compound & space group & system & theory & remark & result & observed \\
\hline
Mn3PtNi8 & P4/mmm & - & DFT-PBE & - & a 3.630 Å; c 10.77 Å; ρ_calc 9.704 g/cm³; average nearest-neighbor distance 2.527 Å; distance from nickel to the closest atom in its first coordination shell 2.519 Å; largest Ni–ligand distance in the first coordination shell 2.621 Å & - \\
TiHfPbSrO6 & Pmmm, No. 47 & - & DFT-PBE & - & minimum optical phonon frequency ω_min at the Γ point (imaginary modes negative) -256.3 1/cm & - \\
Pt2Ti2GeSi & R3m, No. 160 & biaxially strained by -1% in the (11-20) plane & GLLB-SC & - & hole effective mass (harmonic mean over directions) 0.788 mₑ & - \\
CuGaTi2O6 & R3 & - & DFT-PBE & - & a 5.112 Å; c 13.89 Å; ρ_calc 5.150 g/cm³; average nearest-neighbor distance 1.918 Å; distance from gallium to the closest atom in its first coordination shell 1.971 Å; largest Ga–ligand distance in the first coordination shell 2.103 Å & - \\
alpha-quartz BeF2 & P3121 & +1.5% biaxial strain in the (0001) plane & HSE06@PBE & - & calculated Eg (direct) 10.77 eV & - \\
Zr2TiHfS8 & C2/m, No. 12 & - & DFT-PBE & - & formation energy per atom -1.47 eV per atom & - \\
AlGa2ScO6 & R3, No. 146 & strained +3% in shear between [0001] and [11-20] & DFT-PBE & - & average nearest-neighbor distance 1.940 Å; distance from scandium to the closest atom in its first coordination shell 2.035 Å; largest Sc–ligand distance in the first coordination shell 2.224 Å & - \\
TiZr2Nb2N5 & R-3m, No. 166 & - & WC & - & mean atomic volume 10.9 Å^3/atom & - \\
fluorite-type SnO2 & - & - & rigid-ion Morse (force field) & - & G_VRH 99.45 GPa; aggregate Young's modulus Y (VRH) 261.1 GPa; energy relative to the rutile phase 312.0 meV atom⁻¹ & SnO2 (P42/mnm): shear modulus 98 GPa (polycrystal, ultrasonic), Young's modulus 263 GPa (298 K) \\
GaAlPAs & R3m & - & HSE06@PBE & - & calculated bandgap 2.01 eV & - \\
SnTa3S6 & P6_3/mcm, No. 193 & biaxially strained by -3% in the (0001) plane & CHGNet 0.3.0 (machine-learned potential) & - & strain energy Es 17.04 meV atom⁻¹; half-trace of the in-plane stress tensor (compression negative) -4.317 GPa & - \\
Mg2GeSiN4 & Pc, No. 7 & uniaxial [100] strain of +2.25% & PET-OMat-S (machine-learned potential) & - & strain energy Es 4.694 meV atom⁻¹; uniaxial stress σ (positive in tension) 5.920 GPa & - \\
PdCo4Fe5 & P4/mmm, No. 123 & biaxially strained by -0.5% in the (001) plane & DFT (LDA) & - & electronic DOS in a window of about ±0.2 eV centered on the Fermi energy 0.813 states/eV per atom; spin polarization near the Fermi level -64.13 %; largest single-site spin moment (m_max) 2.777 μB & - \\
Au3CsO2 & P-3m1, No. 164 & biaxially strained by -0.75% in the (10-10) plane & DFT-PBE & - & a 6.196 Å; c 5.213 Å; ρ_calc 7.293 g/cm³; average nearest-neighbor distance 2.348 Å; distance from oxygen to the closest atom in its first coordination shell 2.041 Å; largest O–ligand distance in the first coordination shell 2.043 Å & - \\
Sn2PNCl2 & - & nanosheet & HSE06@PBE & doubtful & conduction band minimum below the vacuum level 4.77 eV & - \\
Ba2SrTi3O9 & Cmmm & - & DFT-PBEsol & - & a 5.585 Å; b-axis lattice constant 16.74 Å; c 3.946 Å; ρ_calc 5.850 g/cm³; average nearest-neighbor distance 2.131 Å; distance from barium to the closest atom in its first coordination shell 2.790 Å & - \\